We ran DFT-PBEsol on barium calcium zinc phosphide (BaCaZnP$_{2}$) (space group No. 36) and found that its calculated min. direct gap is 0.644 eV.
We ran HSE06+D3 on Bi4As2Se3 (space group P-3m1) (+1.5% uniaxial strain along [1-100]) and found that its calculated min. direct gap is 0.707 eV, its E(ε) − E(0) is 1.564 meV per atom and its tension-positive uniaxial stress is 1.213 GPa.
When BiSe2 (space group C2/m) (-2.4% uniaxial strain along [010]) is calculated with HSE06+D3, the calculated min. direct gap is 1.302 eV, the E(ε) − E(0) is 3.160 meV per atom and the tension-positive uniaxial stress is -1.503 GPa.
When rubidium lithium gold hydride (Rb$_{2}$LiAuH$_{6}$) (space group No. 139) is calculated with DFT-PBEsol, the calculated min. direct gap is 2.504 eV.
When Zn6S5Te (space group C2) is calculated with HSE06@PBE, the calculated min. direct gap is 2.679 eV.
When C6H8N2O2 (space group P21/c) is calculated with HSE06+D3(BJ), the calculated min. direct gap is 3.244 eV.
When monoclinic C12H8AgN5O3 (space group C2) (at 4.5 GPa) is calculated with HSE06+D3(BJ), the calculated min. direct gap is 2.928 eV.
When copper zinc gallium sulfide (Cu$_{2}$ZnGa$_{2}$S$_{5}$) (space group No. 8) is calculated with WC, the calculated min. direct gap is 0.669 eV.
When gallium aluminum arsenide (GaAl$_{2}$As$_{3}$) (space group No. 156) (at the lattice parameters of GaAl$_{2}$P$_{3}$) is calculated with HSE06@PBE, the calculated min. direct gap is 2.622 eV.
We ran evGW0@r2SCAN on HgAu$_{2}$SiS$_{3}$Se (space group No. 8) and found that its calculated min. direct gap is 1.385 eV and its median of the energy distribution of optical transitions is 5.656 eV.
We ran DD-r2SCANH on Li$_{2}$MgGeS$_{4}$ (space group No. 121) (at the lattice parameters of MgLi$_{2}$SnS$_{4}$) and found that its calculated min. direct gap is 4.420 eV.
When rubidium tin telluride (Rb$_{2}$Sn$_{3}$Te$_{5}$) (space group No. 12) is calculated with DFT-HSE06, the calculated min. direct gap is 0.607 eV and the direction-averaged hole mass m$_{h}$ (harmonic mean) is 0.622 m_e.
We ran DFT-HSE06 on K2YAsO4 (space group P2/m) and found that its calculated min. direct gap is 3.030 eV and its median of the energy distribution of optical transitions is 7.386 eV.
We ran rev-vdW-DF2 on carbon dioxide (CO$_{2}$) (space group No. 136) (at 2 gigapascals) and found that its calculated min. direct gap is 7.074 eV.
We ran DFT-r2SCAN on cubic aluminum nitride (space group No. 216) (at 12 gigapascals) and found that its calculated min. direct gap is 5.386 eV. In experiments on AlN (F-43m), the smallest direct gap is 5.93 eV (film, spectroscopic ellipsometry).
We ran DFT-PBEsol on molybdenum disilicide (MoSi$_{2}$) (space group No. 181) (at the lattice parameters of TaSi$_{2}$) (remark: doubtful: the gap is so narrow that the bands may be crossed or inverted) and found that its calculated min. direct gap is 0.328 eV.